{"compound": "cubic copper oxide (Cu2O)", "space_group": "Pn-3m, #224", "system": "under uniaxial strain of +3% in the [111] direction, other dimensions fixed", "method": "LDA (VWN)", "calculated band-gap energy [eV]": 0.5, "measured": "unstrained Cu2O (Pn-3m): band gap = 2.17 eV (300 K, direct)"}
{"compound": "monoclinic hafnium tin sulfide (HfSn3S8)", "space_group": "C2/m, #12", "system": "+1.5% equibiaxial strain in (100), other strain components zero", "method": "TPSS", "calculated band-gap energy [eV]": 0.6}
{"compound": "cubic perovskite PbSnO3", "method": "GW (G0W0 from LDA)", "calculated band-gap energy [eV]": 2.4, "measured": "PbSnO3 (Fd-3m): band gap = 2.8 eV (powder, UV-vis diffuse reflectance)"}
{"compound": "trigonal ZnSiN2", "space_group": "P3m1, #156", "system": "+2.25% equibiaxial strain in (0001), other strain components zero", "method": "PBE", "calculated band-gap energy [eV]": 0.4}